Calculated properties

ZnGeN2 [P2_1/c] (biaxially strained by +1.5% in the (001) plane) was studied in LDA, where its calculated energy band gap equals 1.69 eV. Experiment gives unstrained ZnGeN2 (Pna21) a band gap of 3.2 eV.
rock-salt CaTe [Fm-3m] was studied in HSE06, where its calculated energy band gap equals 2.41 eV. Experiment gives CaTe (Fm-3m) an optical gap of 4.1 eV.
Within GW (G0W0 from PBEsol), CuScO2 [P63/mmc] (on the lattice of CuGaO2) is found to have a calculated energy band gap of 2.98 eV. As measured, unstrained CuScO2 (phase not stated) has an optical gap of 3.3 eV.
Within LDA, AlIn2N3 [P-3m1] (pressure: 8 GPa) is found to have a calculated energy band gap of 1.31 eV.
Within HSE06@PBE, Mg2PI [P3m1] is found to have a calculated energy band gap of 1.99 eV.
Within LDA, Bi2AlIn [P-4m2] (biaxially strained by +2.4% in the (001) plane) is found to have a calculated energy band gap of 0.00 eV.
Mo2Se3Te [P3m1] (+1.5% (0001) biaxial strain, out-of-plane dimension fixed) was studied in GW (G0W0 from PBE) (remark: doubtful), where its calculated energy band gap equals 0.81 eV. Experiment gives Mo2Se3Te (alloy, P63/mmc) an optical gap of 1.42 eV (1 layer, photoluminescence peak).
Cu2Cd3MgO6 [P3m1] (+1.6% (0001) biaxial strain, out-of-plane dimension fixed) was studied in rSCAN, where its calculated energy band gap equals 0.00 eV.
hexagonal WC [P-6m2] (+1.5% biaxial strain in the (0001) plane) was studied in LDA, where its calculated energy band gap equals 0.00 eV. Measurements on unstrained WC (P-6m2) find a band gap of 0 eV (a metal, no gap).
Within GLLB-SC, InGa5N6 [Cm] (+3% uniaxial strain along [100]) is found to have a calculated energy band gap of 2.12 eV.
Within B3LYP, w-BN [P6_3mc] is found to have a calculated energy band gap of 7.26 eV. Experimentally, BN (hexagonal, P63/mmc) has a band gap of 6.4 eV (approximate).
Within HSEsol, Mg6S3SeTe2 [P3m1] is found to have a calculated energy band gap of 2.27 eV.
Ba2OBr2 [Ibam] was studied in PBE, where its calculated energy band gap equals 3.07 eV.
Within PBE, Cd4MgS5 [I-4m2] is found to have a calculated energy band gap of 1.65 eV.
AlGa2N2As [P3m1] (with the lattice vectors of Ga2AlN2P) was studied in WC, where its calculated energy band gap equals 0.00 eV.
AgSn2 [P6/mmm] (at 6 GPa) was studied in RPBE+D3, where its calculated energy band gap equals 0.00 eV.
Within rSCAN, Hg6CdCaS8 [P-42m] is found to have a calculated energy band gap of 0.54 eV.
ZrHfO4 [R-3m] (pressure: 4.5 GPa) was studied in HSE06@PBE, where its calculated energy band gap equals 5.52 eV.
Co4GeSi3 [R3] was studied in PBE0 (remark: doubtful: the step to a band edge, which was taken from another method's bands, may not hold here), where its calculated energy band gap equals 0.65 eV.
Al4SnCdO8 [C2/m] was studied in PBE, where its calculated energy band gap equals 0.60 eV.
Within HSEsol, BiSb3Se4Te2 [Pm] (biaxially strained by -3% in the (001) plane) (remark: doubtful: the step to a band edge, which was taken from another method's bands, may not hold here) is found to have a calculated energy band gap of 0.48 eV.
Pb3HfTi2O9 [Cmmm] was studied in LAK, where its calculated energy band gap equals 2.69 eV.
A 2D slab of CdSe was studied in PBEsol, where its calculated energy band gap equals 0.39 eV.
Within PBEsol, ZrHf2SiO8 [Amm2] (with the lattice vectors of Hf2ZrTiO8) is found to have a calculated energy band gap of 3.21 eV.